First-principles data

HSE06 gives a (11-20)-oriented FeCo3Ni2 surface (P3m1) (t_film = 7.4 Å) a theoretical band gap of 0.00 eV.
HSE06 predicts that Rh3In4 (R-3m) has a theoretical band gap of 0.00 eV.
SOGGA gives the (101) surface of Sc2TiZn3 (P4/mmm) (12.3 Å film) a theoretical band gap of 0.00 eV.
In experiments on MoNi4 (I4/m), the band gap is 0 eV (metallic, no gap). r2SCAN gives D1a MoNi4 a theoretical band gap of 0.00 eV.
LDA gives the (10-11) surface of 4H-Ge (P63/mmc) (10.9 Å film, hydrogen-capped) a theoretical band gap of 0.62 eV.
HSE03 gives Ni3AgAl4 (Im-3m) a theoretical band gap of 0.00 eV.
HSE06 predicts that YbZn2As2 (P-3m1) (remark: doubtful) has a theoretical band gap of 0.65 eV.
PBEsol predicts that a (110)-oriented NbRu3Ge2 surface (P4/mmm) (t_film = 4.2 Å) has a theoretical band gap of 0.00 eV.
PBEsol gives a (010)-oriented Ag2CdGeSe3Te surface (Cm) (t_film = 8.4 Å) a theoretical band gap of 1.10 eV.
HSEsol predicts that a (001)-oriented Ca2RhN2 surface (I4/mmm) (t_film = 18.4 Å) has a theoretical band gap of 0.00 eV.
Experiment gives bulk Cu0.75Ni0.25 (alloy, Fm-3m) a band gap of 0 eV (metallic, no gap). WC gives the (100) surface of NiCu3 (I4/mmm) (3.6 Å film) a theoretical band gap of 0.00 eV.
HSE03 predicts that IrCoCuAl (F-43m) has a theoretical band gap of 0.00 eV.
HSE06+D3(BJ) predicts that an atomically thin sheet of BiSF (Pnma) (3L) has a theoretical band gap of 2.69 eV.
rVV10 predicts that SrPb2I2Br4 (Pm) has a theoretical band gap of 2.11 eV.
HSE06@PBE gives La4Se3SO4 (Cm) a theoretical band gap of 1.41 eV.
HSE06 gives IrRh2In3 (Cmmm) a theoretical band gap of 0.00 eV.